Within PBEsol, cubic HfMnIrRh intermetallic (space group F-43m) is found to have an average volume per atom of 15.4 Å3/atom.
Within CHGNet 0.3.0 (machine-learned potential), trigonal rubidium sodium cadmium fluoride (RbNaCdF6) (space group P312) (applied [11-20]–[0001] shear of +3%) (remark: without LO-TO splitting) is found to have a maximum zone-center phonon frequency (no LO-TO splitting) of 323 cm^-1.
Zr4CN3 (space group R-3m) (+1.5% shear strain between [0001] and [1-100]) was studied in r²SCAN, where its lowest zone-center optical phonon frequency (negative if imaginary) equals 119.2 cm^-1.
When GaAl2N3 (alloy, P63mc) is measured, the refractive index is 2.211 (film, along c, prism coupling at 632.8 nm). Within PBEsol+D3(BJ), orthorhombic gallium aluminum nitride (GaAl2N3) (space group Imm2) (pressurized to 10 GPa) is found to have an average ε_∞ of 4.862 and a polarization-averaged long-wavelength refractive index of 2.205.
rhombohedral Pd3Cu2 intermetallic (space group R-3m) (pressurized to 8 GPa) was studied in MACE-MPA-0 (machine-learned potential) (remark: without LO-TO splitting), where its maximum zone-center phonon frequency (no LO-TO splitting) equals 250 cm^-1.
tetragonal RhNi intermetallic (space group P4/mmm) was studied in LDA, where its density of states N(E) averaged over approximately E_F ± 0.2 eV equals 1.550 states/eV per atom and its mean Fermi velocity ⟨v_F⟩ equals 3.289 10⁵ m/s.
trigonal BaLa3Al8 intermetallic (space group P3m1) was studied in PBEsol, where its bulk modulus equals 64 GPa.
Within r²SCAN, SrAg3Al2 (space group P6/mmm) is found to have a maximum zone-centre phonon frequency ω_max of the modelled cell of 284.7 cm^-1.
tetragonal Pb3SnSeTe3 (space group P4/mmm) (+1% isotropic strain within the (001) plane) was studied in r²SCAN, where its average volume per atom equals 33.6 Å3/atom.
hexagonal nickel monogermanide (NiGe) (space group P63/mmc) (cell parameters taken from NiSn) was studied in BEEF-vdW, where its magnetic moment per atom equals 0.00 μB/atom.
Within HSE06, tetragonal calcium gold aluminum silicide (CaAuAlSi2) (space group I-4m2) is found to have a calculated band gap of 0.00 eV.
monoclinic lutetium tantalum sulfide (LuTaS4) (space group C2/c) (+0.5% uniaxial deformation along [001]) was studied in HSE06, where its lowest zone-center optical phonon frequency (negative if imaginary) equals 69.57 cm^-1.
Within DD-r2SCANH, tetragonal Sr2InO3H (space group I4mm) is found to have a calculated minimum vertical band gap of 5.863 eV.
monoclinic gallium hafnium oxide (Ga2Hf2O7) (space group C2/m) was studied in GW (G0W0@r2SCAN), where its calculated minimum vertical band gap equals 4.582 eV.
CdZn2HgSe3Te (space group Cm) was studied in PBEsol, where its G_VRH equals 18.63 GPa, its E_VRH equals 49.98 GPa, its maximum zone-centre phonon frequency ω_max of the modelled cell equals 202.8 cm^-1, its enthalpy of mixing ΔH_mix from the Cm end members CdZn3Se3Te and CdHg3Se3Te equals 1.439 meV atom⁻¹, its polycrystalline Poisson's ratio ν (Hill average) equals 0.342 and its longitudinal sound velocity v_l (polycrystalline) equals 3.510 km/s.
Within r²SCAN, trigonal Cd4STe3 (space group P3m1) is found to have an average volume per atom of 32.7 Å3/atom.
Within WC, Cu3Au-type Pt3Cd (+1.6% isotropic strain within the (001) plane) is found to have a density of states N(E) averaged over approximately E_F ± 0.2 eV of 0.931 states/eV per atom and a mean Fermi velocity ⟨v_F⟩ of 4.246 10⁵ m/s.
Within rVV10, rhombohedral strontium gallium hydride (SrGa2H6) (space group R3m) (remark: doubtful) is found to have a directionally averaged hole effective mass (harmonic mean) of 1.053 m_0.
ZrPdGa (space group P-6m2) (on the lattice of NbPdGa) was studied in r²SCAN, where its mean Fermi velocity ⟨v_F⟩ equals 5.443 10⁵ m/s, its directionally averaged bare plasma frequency equals 5.406 eV, its ab-plane unscreened plasma frequency equals 3.582 eV, its Drude plasma frequency for light polarized along c equals 7.875 eV, its product of resistivity and electron mean free path, averaged over directions equals 10.18 10⁻¹⁶ Ω m² and its resistivity–mean free path product in the basal plane equals 21.68 10⁻¹⁶ Ω m².
monoclinic KNaLi2Be4SbP3 (space group Cm) was studied in PBEsol (remark: doubtful), where its average ε_∞ equals 8.539 and its polarization-averaged long-wavelength refractive index equals 2.922.
Within PBEsol, kesterite-type Cu2ZnGeTe4 ((001) plane strained biaxially by -1.5%, remaining dimensions unchanged) (remark: without LO-TO splitting) is found to have a maximum zone-center phonon frequency (no LO-TO splitting) of 221 cm^-1.
tetragonal mercury tin selenide (HgSn4Se5) (space group I4/m) was studied in PET-MAD-S 1.6 (machine-learned potential) (remark: without LO-TO splitting), where its maximum zone-center phonon frequency (no LO-TO splitting) equals 129 cm^-1.
Within PBEsol, W2SiGe3 (space group C2) (on the lattice of Ti2SiGe3) is found to have a density of states N(E) averaged over approximately E_F ± 0.2 eV of 0.379 states/eV per atom, a directionally averaged bare plasma frequency of 3.149 eV and a product of resistivity and electron mean free path, averaged over directions of 21.15 10⁻¹⁶ Ω m².
WAlO4 (space group Cmmm) (+2% biaxial strain in the (001) plane) was studied in LDA (remark: without LO-TO splitting), where its maximum zone-center phonon frequency (no LO-TO splitting) equals 852 cm^-1.